DFT results

Task: estimate the GGA-PBE result for antifluorite potassium telluride.
Answer: volume 46.5 Å³/atom
In the lab, it shows a volume of 45.15 Å³/atom (diffraction).

Q: What does MS2 give for xenotime-type lutetium phosphate?
A: The formation energy is -3.06 eV/atom.
When it is measured, the formation enthalpy is -1956 kJ/mol (powder, 298.15 K, oxide-melt solution calorimetry).

Task: estimate the rVV10 result for gadolinium vanadate (space group I41/amd).
Answer: bulk modulus 129 GPa
As measured, GdVO4 (I41/amd) has a bulk modulus of 114.6 GPa (powder, ultrasonic measurements).

Q: What does DFT-LDA give for K3SbS4 (space group Cmc21)?
A: The volume is 26.4 Å³/atom.
Experiment gives it a volume of 29.12 Å³/atom (diffraction).

Task: estimate the G0W0@r²SCAN result for B2 cesium auride (on the r2SCAN structure).
Answer: calculated band gap 2.43 eV
In the lab, CsAu (Pm-3m) shows an optical gap of 2.5 eV (strong excitonic absorption threshold, weaker absorption at lower energies, optical absorption).

Q: What does SCAN give for galena (lead sulfide) (space group Fm-3m)?
A: The TO phonon at Γ is 31.7 cm⁻¹.
Experiment gives it a zone-centre TO phonon of 65 cm⁻¹ (cubic).

Task: estimate the r²SCANh result for wurtzite CdSe (space group P63mc).
Answer: calculated band gap 1.64 eV
As measured, it has a band gap of 1.74 eV (α, 298 K).

Q: What does rev-vdW-DF2 give for 1T-titanium ditelluride (space group P-3m1)?
A: The formation energy is -0.71 eV/atom.
Experimentally, it has a formation enthalpy of -50.9 kcal/mol.